Calculated properties

formula  symmetry  case  functional  remark  result  experimental value
Li2Ag2VO4  Amm2  -  PBE+U  -  enthalpy of formation -1.63 eV per atom  -
ZrTaAlC  P-3m1  -  DFT (PBEsol)  -  average DOS within approximately ±0.2 eV of the Fermi level 0.331 states/eV per atom  -
LaYO3  P3m1  -3.6% biaxial strain parallel to (11-20), zero out-of-plane strain  CHGNet 0.3.0+D3(BJ) (machine-learned potential)  -  strain energy Es 35.62 meV/atom; mean in-plane stress σ∥ (positive = tensile) -11.12 GPa  -
ordered Al0.5Ga0.5P0.75As0.25  Pm  at 0.5 GPa  DFT (PBE)  doubtful  effective mass of electrons 0.30 m_e  -
ordered Ga0.2Al0.8  I4/mmm  -  MACE-MPA-0 (machine-learned potential)  -  Hill shear modulus 20.53 GPa; VRH-averaged elastic modulus E 56.58 GPa; second-order elastic constant C11 111.3 GPa; second-order elastic constant C12 60.56 GPa; second-order elastic constant C13 62.57 GPa; second-order elastic constant C33 101.1 GPa  -
WSn2NbS8  P3m1  -  DFT-LDA  -  atomic volume 19.2 Å^3/atom  -
Na4MoWO8  F-43m  +2.4% uniaxial strain along [110]  optB88-vdW  doubtful  effective mass of electrons 7.38 m_e  -
Al2O3  R3m  +0.75% uniaxial deformation along [11-20]  HSE06@PBE  -  computed smallest direct gap 5.726 eV  unstrained Al2O3 (α, R-3c): band gap 8.8 eV (direct)
AlB3N4  C2/m  +1% equibiaxial strain in (001)  AM05  -  computed smallest direct gap 2.829 eV  -
BaZnAsF  P4/nmm  -  PET-MAD-S 1.6+D3(BJ) (machine-learned potential)  -  compression modulus 53 GPa  bulk modulus 56 GPa (powder, synchrotron XRD in a diamond anvil cell to 17.5 GPa)
CsCl  Pm-3m  -3% equibiaxial strain in (110)  GW (G0W0 from LDA)  -  computed band gap 7.56 eV  unstrained CsCl (CsCl type, Pm-3m): band gap 8.3 eV (mostly low-temperature values)
wurtzite BeO  P63mc  -  DFT (PBE)  -  atomic volume 7.0 Å^3/atom  volume 6.90 Å³/atom (diffraction)
SrBiO2I  Cmcm  +0.5% equibiaxial strain in (010)  SevenNet-0 (machine-learned potential)  -  strain energy Es 0.359 meV/atom; mean in-plane stress σ∥ (positive = tensile) 0.475 GPa  -
ordered Ta0.5Nb0.5Sb  P1  P1 ordered phase  PET-OMat-S+D3(BJ) (machine-learned potential)  -  compression modulus 143 GPa  -
B2 ZrRu  Pm-3m  -1.2% equibiaxial strain in (001)  PET-OMAD-S (machine-learned potential)  without LO-TO splitting  top zone-centre optical mode 188 cm^-1  -
wurtzite CdSe  P63mc  -  PBE+D3  -  compression modulus 51 GPa  bulk modulus 55 GPa
zinc-blende CuCl  F-43m  -1.5% equibiaxial strain in (110)  PBE+D3(BJ)  -  strain energy Es 1.500 meV/atom; mean in-plane stress σ∥ (positive = tensile) -0.726 GPa  -
ordered Ge0.5Si0.5C  R3m  -  DFT (PBEsol)  -  enthalpy of formation 0.06 eV per atom  -
MgCdS2  P3m1  +3% uniaxial strain along [11-20]  DFT (PBE)  -  atomic volume 24.7 Å^3/atom  -
YLuCl6  -  2D sheet, biaxial in-plane strain ε = +1.5%  r2SCAN meta-GGA  -  strain energy Es 1.964 meV/atom; mean normal membrane stress (tension positive) 0.407 N/m  -
ordered Sn0.75Ge0.25Se  -  2D sheet  DFT (PBE)  doubtful  ionisation energy 4.45 eV  -
layered perovskite Sr2VO4  -  -1.5% equibiaxial strain in (110)  optB86b-vdW  -  computed band gap 0.00 eV  Sr2VO4 (I4/mmm): band gap 0.2 eV (film, optical conductivity)
KSrCO3F  P-6m2  -  DFT (PBE)  -  frequency of the lowest Γ-point optical mode (negative values denote imaginary frequencies) 66.09 cm^-1; relative permittivity εr (electronic contribution, averaged over directions) 2.306; n∞ (orientational average) 1.519; birefringence (ne − no) -0.120  size of the birefringence 0.1117 (at 532 nm, refractive indices measured at five wavelengths)
Ti2TaAlC2  P63/mmc  -3.6% biaxial strain parallel to (0001), zero out-of-plane strain  DFT-LDA  -  average DOS within approximately ±0.4 eV of the Fermi level 0.342 states/eV per atom  -
HfSSe  P3m1  -1.2% equibiaxial strain in (0001)  HSE06 hybrid DFT  -  computed smallest direct gap 2.251 eV  -
face-centered cubic Pt  -  -  r2SCAN meta-GGA  -  atomic volume 15.3 Å^3/atom  volume 15.09 Å³/atom (diffraction)
CuPt-ordered GaAs0.5Sb0.5  R3m  -0.5% uniaxial deformation along [0001]  DFT (PBEsol)  -  average DOS within approximately ±0.2 eV of the Fermi level 0.027 states/eV per atom; strain energy Es 0.254 meV/atom; axial stress under uniaxial loading (tensile positive) -0.547 GPa  -
ordered Ge0.8Si0.2  Imma  -1.5% equibiaxial strain in (001)  DFT (PBEsol)  -  atomic volume 21.7 Å^3/atom  -
anti-CdI2-type Ta2C  -  -  DFT (PBE)  -  bulk resistivity × MFP, basal plane 24.90 10⁻¹⁶ Ω m²; ρλ along the c-axis 19.91 10⁻¹⁶ Ω m²  -
BaMgBiCl  P4/nmm  at 1.5 GPa  DFT (PBEsol)  -  average DOS within approximately ±0.2 eV of the Fermi level 0.296 states/eV per atom  -
GeSi2O6  C222  at 9 GPa  rigid-ion Morse (force field)  -  atomic volume 14.0 Å^3/atom  -
In3GaS4  P3m1  -  PBE+D3(BJ)  -  compression modulus 31 GPa  -